DFT results

Measurements on AlSb (F-43m) find a volume of 28.86 Å³/atom (diffraction). With DFT-r2SCAN, we obtain for rock-salt aluminum antimonide in #225 an average volume per atom of 23.6 Å³/atom.